DFT results

compound & symmetry & system & functional & remark & result & experimental value \\
\hline
Pd3Li & Pm-3m & on the lattice of Pd3Sn & revPBE & - & mean density of states in a window of roughly ±0.2 eV centred on E$_F$ 1.208 states/eV per atom; Fermi-surface average of v$_F$ 2.751 10⁵ m/s & - \\
tetragonal Al$_2$AsSb & P$\bar{4}$m2 & - & GW (G0W0 from PBE) & - & calculated min. direct gap 1.393 eV & - \\
LaYS3 & P3m1 & - & PBE & - & mean atomic volume 25.2 A^3/atom & - \\
Ti2Si3C5 & P3m1 & - & PBE & - & mean atomic volume 11.6 A^3/atom & - \\
monoclinic MgCd$_2$ZnTe$_4$ & Pm & under an applied pressure of 3 GPa & r2SCAN & - & calculated min. direct gap 1.676 eV & - \\
tetragonal LiSrGaP$_2$ & I$\bar{4}$m2 & uniaxial strain ε = +2% along [110] & WC & - & lowest zone-center optical phonon frequency (negative if imaginary) 68.96 cm^-1 & - \\
cubic niobium-tin & Pm$\bar{3}$m & ε$_{biax}$ = -1% in the (111) plane & PBEsol & doubtful & Fermi-surface average of v$_F$ 3.058 10⁵ m/s & - \\
CaSi2 & P4132 & - & r2SCAN & without LO-TO splitting & highest phonon wavenumber at q = 0 (without LO–TO splitting) 455 cm^-1 & CaSi2 (layered Zintl phase, R-3m): highest zone-centre phonon = 415 cm⁻¹ (powder, Raman spectroscopy) \\
hexagonal NbSn$_3$Se$_8$ & P$\bar{6}$m2 & - & PBE+D3(BJ) & - & cell length a 3.713 angstrom; c lattice constant 23.49 angstrom; mass density 6.399 g/cc; average nearest-neighbor distance 2.737 angstrom & - \\
tetragonal Zr$_4$CoHg & I422 & - & PBE & - & mean density of states in a window of roughly ±0.2 eV centred on E$_F$ 1.296 states/eV per atom & - \\
MoTe2 & - & sheet & PBE & - & harmonic mean of the directional hole effective masses 0.666 m0 & - \\
PtFe & P-6m2 & - & EAM (force field) & - & mean atomic volume 12.4 A^3/atom & PtFe (P4/mmm): volume = 13.80 Å³/atom (diffraction) \\
HfZrO4 & P21/c & - & r2SCAN & doubtful: it includes the strain energy of another functional's geometry & energy relative to the C2/m phase -18.76 meV per atom & - \\
CuSn4 & Ccce & +3% biaxial strain in the (010) plane, other dimensions held & r2SCAN & doubtful & mean density of states in a window of roughly ±0.2 eV centred on E$_F$ 0.449 states/eV per atom; strain energy 18.96 meV per atom & - \\
orthorhombic PtNiGe$_2$ & Pmc2$_1$ & ε$_{biax}$ = -1.2% in the (001) plane & PBE & - & mean density of states in a window of roughly ±0.2 eV centred on E$_F$ 0.309 states/eV per atom; strain energy 2.173 meV per atom; mean in-plane stress (negative in compression) -1.795 GPa & - \\
rhombohedral PtIrNiAl & R3m & - & LDA & - & mean density of states in a window of roughly ±0.2 eV centred on E$_F$ 0.985 states/eV per atom & - \\
Lu3Gd2Si3 & P63/mcm & - & PBE+U & - & ΔH$_f$ -0.64 eV per atom & - \\
Ti2SiGeO8 & Immm & +0.5% biaxial strain in the (001) plane & TPSS & - & calculated electronic band gap 1.27 eV & - \\
trigonal SiGe & P3m1 & under an applied pressure of 2 GPa & GFN1-xTB (tight binding) & without LO-TO splitting & highest phonon wavenumber at q = 0 (without LO–TO splitting) 458 cm^-1 & Si0.5Ge0.5 (diamond-type random alloy, Fd-3m): highest zone-centre phonon = 490 cm⁻¹ (film, 300 K, Raman scattering) \\
trigonal NaBSe$_2$ & P3m1 & - & LDA & - & lowest zone-center optical phonon frequency (negative if imaginary) -70.05 cm^-1 & - \\
2H-germanium & - & ε$_{biax}$ = +0.75% in the (0001) plane & Tersoff (force field) & - & lowest zone-center optical phonon frequency (negative if imaginary) 109.2 cm^-1 & - \\
rhombohedral KVTe$_2$ & R3m & - & PBEsol & - & mean density of states in a window of roughly ±0.2 eV centred on E$_F$ 0.979 states/eV per atom; Fermi-surface average of v$_F$ 1.191 10⁵ m/s; spin polarization near E$_F$ 97.28 %; maximum local spin moment 1.958 μ_B & - \\
Li2CrO4 & Cmcm & - & r2SCAN & - & harmonic mean of the directional hole effective masses 1.932 m0 & - \\
zinc-blende SiSn & - & uniaxial strain ε = -1% along [111] & revPBE & doubtful: the gap is so narrow that the bands may be inverted & harmonic mean of the directional hole effective masses 0.041 m0 & - \\